compound; space group; case; functional; remark; E_form [eV atom⁻¹]; expt.
Ni2AlSb; P4mm, No. 99; -; MACE-MPA-0 (machine-learned potential); -; -0.2; -
TaZn3; Pm-3m; -; PET-OMat-S (machine-learned potential); -; -0.1; -
TaVMoC3; P3m1, No. 156; -; GGA-PBE; -; -0.3; -
La2TiRuO6; P4/mmm, No. 123; -; r²SCAN; doubtful: it includes the strain energy of another functional's geometry; -3.0; -
hexagonal K3Bi; P6_3/mmc, No. 194; -; GGA-PBEsol; doubtful: it includes the strain energy of another functional's geometry; -0.4; formation enthalpy -226.5 kJ/mol
GeHfSiO6; P1; -; GGA-PBEsol; -; -2.6; -
ordered ScIn0.5Ga0.5O3; Cm, No. 8; -; GGA-PBEsol; -; -2.6; -
ScGaAl2O6; Cm, No. 8; -; GGA-PBEsol; -; -2.9; -
Hf2Ti2NbN5; R3m, No. 160; -; DFT-LDA; -; -2.2; -
Pb2ZrNbO6; P4/mmm, No. 123; -; GGA-PBEsol; doubtful; -2.3; -
PdPb2; I4/mcm; -; GGA-PBE; doubtful: it includes the strain energy of another functional's geometry; -0.2; -
Mg6As2BiSb; Ama2, No. 40; -; GGA-PBE; -; -0.4; -
RbBrF6; R-3, No. 148; -; SevenNet-l3i5 (machine-learned potential); -; -1.6; -
ordered CdSe0.25Te0.375S0.375; Pm, No. 6; -; GGA-PBE; -; -0.5; -
In5AlP6; Cm, No. 8; -; r2SCAN+D3(BJ); doubtful: it includes the strain energy of another functional's geometry; -0.4; -
Ge2CO6; C222, No. 21; -; PBEsol+D3; doubtful: it includes the strain energy of another functional's geometry; -1.2; -
marcasite-type RuSb2; -; -; GGA-PBE; -; -0.2; formation enthalpy -50.39 kJ/mol, or -0.1741 eV/atom (powder, high-temperature direct synthesis calorimetry)
WVSe2Te2; P3m1, No. 156; -; MACE-MPA-0 (machine-learned potential); doubtful: it includes the strain energy of another functional's geometry; -0.4; -
Mn3Cu3Sn2; P4mm, No. 99; -; PET-OMat-S (machine-learned potential); -; 0.1; -
EuRhPdAl9; P-6m2; -; SevenNet-l3i5 (machine-learned potential); -; -0.5; -
TiNbMoSi6; P2, No. 3; -; WC; -; -0.6; -
Cd3Zn5S8; P3m1; -; r2SCAN+D4; doubtful: it includes the strain energy of another functional's geometry; -0.9; -
W2MoPd3Si3; I4mm, No. 107; -; MS2; doubtful: it includes the strain energy of another functional's geometry; 0.0; -
CsCl-type TaMo; -; -; r²SCAN; -; -0.2; -
GeSb2S2Te2; I-4m2, No. 119; -; GGA-PBE; -; 0.0; -
KGe3P3; Pmc21; -; GGA-PBEsol; doubtful: it includes the strain energy of another functional's geometry; -0.2; -
In3As2Sb; Cm, No. 8; Cm order with 44% unlike pairs; GGA-PBEsol; -; -0.1; -
TiTaAlC; P-6m2; -; PET-OMAD-S (machine-learned potential); -; -0.7; -
Sr2SnPbO6; I4/m, No. 87; -; r²SCAN; doubtful: it includes the strain energy of another functional's geometry; -2.2; -
ordered Sn0.5Ge0.5Sb2Se4; Cm, No. 8; -; PET-OMAD-S (machine-learned potential); -; -0.2; -
double perovskite Ba2LiReO6; -; -; GGA-PBE; -; -2.4; -
Cd7S3Se2Te2; Imm2; -; PBEsol+D3(BJ); doubtful: it includes the strain energy of another functional's geometry; -0.4; -